formula & space group & system & functional & remark & result & experimental value \\
\hline
rhombohedral Sb$_3$Sn & R$\bar{3}$m, #166 & silicon-for-antimony substitution, 1 of 24 replaced & r2SCAN & - & density of states within about 0.4 eV of the Fermi level 0.318 states/eV per atom & - \\
orthorhombic Ag$_5$Pd & Cmmm, #65 & nickel-for-palladium substitution, 1 of 6 replaced & r2SCAN+rVV10 & - & substitution energy 1.2 eV & - \\
monoclinic BaO$_4$ & C2/c, #15 & (100)-oriented surface, 4.9-Å-thick slab & HSE12s & doubtful: this k-mesh is coarse for a metal & electron affinity 4.3 eV & - \\
rhombohedral AlHf$_3$Ru$_4$ & R$\bar{3}$m, #166 & tungsten-for-hafnium substitution (14-fold site), 1 of 12 replaced & OFR2 & doubtful: it includes the strain energy of another functional's geometry & substitution energy 1.3 eV & - \\
monoclinic Ta$_5$Ti$_5$W$_2$ & C2/m, #12 & neutral titanium-on-tantalum antisite defect (site 1 of 3), 36-atom host supercell, chemical potentials taken from the elemental phases & PET-OMAD-S (machine-learned potential) & - & formation energy 0.2 eV & - \\
beta-CCuNS & P6$_3$mc, #186 & - & PBEsol & - & calculated widest gap near the Fermi level 1.867 eV; calculated gap between filled and empty levels 1.867 eV & band gap = 3.6 eV \\
orthorhombic MgO$_4$SiZn & Imma, #74 & - & SevenNet-0 (machine-learned potential) & - & formation energy -2.3 eV/atom & - \\
cubic FeIrV$_6$ & Pm$\bar{3}$, #200 & - & r2SCAN & - & density of states within about 0.4 eV of the Fermi level 0.712 states/eV per atom; shear modulus (Hill average) 120.4 GPa; Young's modulus (Hill average) 310.2 GPa; elastic constant C11 464.1 GPa; elastic constant C12 133.8 GPa; elastic constant C44 97.31 GPa & - \\